Calculated properties

| compound | symmetry | case | observed | theory | remark | result |
|---|---|---|---|---|---|---|
| WMoN2 | P63/mmc | C-for-N substitution (C_N), 1 in 16 | - | r2SCAN | - | a 2.843 Å; c lattice constant 11.49 Å; average of the 6 shortest interatomic distances from the doping site 2.165 Å; relative variation of the volume per atom 0.197 % |
| TiVSi4 | F222 | (110) slab, 6.1 Å film | - | revPBE | doubtful: it includes the strain energy of another functional's geometry | γ_surf 2.21 J/m² |
| wurtzite CdSe | - | (10-10) slab, 3.8 Å film | CdSe (P63mc): ionisation energy 6.62 eV (photoemission) | WC | - | IP 5.64 eV |
| HfNi2GaAs | I4mm | (100) slab, 5.7 Å film | - | PBEsol | - | vacuum work function 4.45 eV |
| In2AlN3 | Imm2 | (010) surface, 15.2 Å film | - | HSE06@PBE | - | EA 4.32 eV |
| CaI2 | Pnnm | (001) slab, 11.4 Å film | - | LDA | - | EA 2.74 eV |
| Ru2FePb | Fm-3m | (110) surface, 11.0 Å film | - | LDA | doubtful: it includes the strain energy of another functional's geometry | γ_surf 1.73 J/m² |
| Al4HfZrC5 | R3m | - | - | WC | - | mean density of states in a window of roughly ±0.4 eV centred on E_F 0.155 states/eV per atom |
| WMoN | I41md | (110) slab, 6.0 Å film | - | LDA | doubtful: it includes the strain energy of another functional's geometry | γ_surf 3.20 J/m² |
| Bi2Sb2Se3Te3 | Pm | isolated sheet, 1 layer | - | LDA | doubtful: it includes the strain energy of another functional's geometry | heat of formation -0.16 eV/atom |
| MgAlInTiN4 | P3m1 | - | - | PBEsol | - | electron band mass 0.79 mₑ |
| CoTe2 | Pa-3 | (110) slab, 6.7 Å film | - | r2SCAN | - | mean density of states in a window of roughly ±0.2 eV centred on E_F 0.731 states/eV per atom |
| CsCl-type ZrOs | - | (110) slab, 11.6 Å film | - | r2SCAN | - | mean density of states in a window of roughly ±0.2 eV centred on E_F 0.613 states/eV per atom |
| C54 TiGe2 | - | (001) slab, 6.6 Å film | - | revPBE | doubtful: it includes the strain energy of another functional's geometry | γ_surf 1.39 J/m² |
| GaAl2P3 | I-4m2 | (100) surface, 7.8 Å film | - | PBE+D3 | doubtful: it includes the strain energy of another functional's geometry | γ_surf 1.07 J/m² |
| In3P2As | I4/mmm | - | - | PBEsol | - | calculated VBM–CBM gap 0.00 eV |